MoNiSi (F-43m); r2SCAN; calculated band-gap energy 0.00 eV
In2N5Sc2Y (R3m), biaxial ε_∥ = -3%, (0001) plane; PBE; unit-cell parameter a 3.229 Å; cell parameter along the c axis 40.54 Å; volumetric mass density 6.513 g/cm^3; mean NN distance 2.279 Å; shortest center-to-vertex distance in the Sc coordination polyhedron 2.239 Å; distance from scandium to the furthest atom in its first coordination sphere 2.283 Å
HfSi4W (Amm2); PET-OMat-S (machine-learned potential); polycrystalline shear modulus in the Voigt-Reuss-Hill approximation 58.22 GPa; VRH-averaged elastic modulus E 154.8 GPa; polycrystalline Poisson's ratio ν (Hill average) 0.329; isotropic aggregate V_P 5.147 km s⁻¹; transverse acoustic velocity v_T in polycrystalline form 2.597 km s⁻¹; Debye temperature from elastic constants 349.8 K
Hf2SSe3 (P3m1), -1% biaxial strain in the (0001) plane; HSE06; calculated smallest valence-to-conduction band gap at the same k-point 1.969 eV; vs measured: unstrained Hf2SSe3 (alloy, P-3m1): band gap 1.35 eV (300 K, optical absorption edge)